Computed values

FeNi2B [Pnma] | r2SCAN | volume per atom 9.5 A^3/atom
Ti5AlGeSi8 [Amm2] | r2SCAN | mass per unit volume 4.31 g cm⁻³ | energy relative to competing phases 22 meV/atom | cohesive energy per atom 5.08 eV per atom | density of states at the Fermi energy 0.26 per eV per atom
CaF2 [Pnma] | r²SCAN+rVV10 | bulk modulus 92 GPa; vs lab value: bulk modulus 74 GPa (powder, diamond-anvil X-ray diffraction)
Mn2B [P-1] | r2SCAN (remark: the magnetic order is undecided) | magnetization M 0.46 μB/atom